First-principles data

Crystal & Symmetry & Case & Functional & Remark & Volume [Å3/atom] & experiment \\
\hline
monoclinic C1 Sc1 Y1 & P2/m, No. 10 & +2.4% axial strain in the [010] direction & PET-OMat-S (machine-learned potential) & - & 20.7 & - \\
cubic C1 Mn3 Pd1 & Pm-3m, No. 221 & - & DFT-HSE06 & not the ground state & 13.9 & - \\
SbInO3 & Pna21 & - & r2SCAN+D3(BJ)-ATM & - & 13.7 & - \\
cubic Ag3 Pt1 & Pm-3m, No. 221 & - & AM05 & - & 16.1 & - \\
monoclinic S4 Sn3 Te4 Ti1 & P2/m, No. 10 & - & r2SCAN+rVV10 & - & 27.3 & - \\
LaSc2Ga3 & P4/mmm & +0.8% biaxial strain in the (001) plane & rev-vdW-DF2 & - & 21.0 & - \\
Pt & Cmcm & - & MEAM (force field) & doubtful & 15.0 & Pt (Fm-3m): volume = 15.08 Å³/atom (diffraction) \\
monoclinic Sc2 Se1 Te2 & Cc, No. 9 & - & revTPSS & - & 28.0 & - \\